formula & symmetry & system & theory & mean atomic volume [Å3/atom] & observed \\
\hline
MoSi2-type PdTi2 & I4/mmm & -2.25% axial strain in the [100] direction & MS1 & 15.9 & unstrained PdTi2 (I4/mmm): volume 16.00 Å³/atom (diffraction) \\
Ga2BP3 & Imm2 & - & DFT-r2SCAN & 17.0 & - \\